First-principles data

PET-OMat-S (machine-learned potential) run on orthorhombic Rb2Bi3 in Fmmm, orthorhombic finished: bulk elastic modulus = 18 GPa
SevenNet-l3i5+D3(BJ) (machine-learned potential) run on rhombohedral ZrSi5N8 in R-3m, rhombohedral finished: bulk elastic modulus = 270 GPa
PBE run on wurtzite AlAs finished: bulk elastic modulus = 67 GPa; vs measured: AlAs (F-43m): bulk modulus 74 GPa (X-ray diffraction in a diamond anvil cell)
MACE-MPA-0 (machine-learned potential) run on LiCuHgI4 in P222 finished: bulk elastic modulus = 14 GPa
PET-OMat-S (machine-learned potential) run on trigonal VNbN in P3m1, trigonal finished: bulk elastic modulus = 225 GPa
MACE-MPA-0+D3(BJ) (machine-learned potential) run on wurtzite CdTe finished: bulk elastic modulus = 38 GPa; vs measured: CdTe (4-coordinated): bulk modulus 42 GPa
PBE run on hexagonal InP in P-6m2, hexagonal finished: bulk elastic modulus = 65 GPa; vs measured: InP (zincblende, F-43m): bulk modulus 71.1 GPa (300 K, derived from measured elastic constants, ultrasonic wave velocity)
PBEsol run on Mg2Cd2CaZnS6 in Cm finished: bulk elastic modulus = 57 GPa
SCC-DFTB (tight binding) run on face-centered cubic Ag finished: bulk elastic modulus = 105 GPa; vs measured: bulk modulus 100.7 GPa (fcc)
SevenNet-0 (machine-learned potential) run on rhombohedral Fe2Co3Pd3 in R-3m, rhombohedral finished: bulk elastic modulus = 189 GPa
rigid-ion Morse (force field) run on cubic TiSiO4 in F-43m, cubic finished: bulk elastic modulus = 109 GPa
PET-OMat-S (machine-learned potential) run on cubic SbO in Pm-3m, cubic finished: bulk elastic modulus = 108 GPa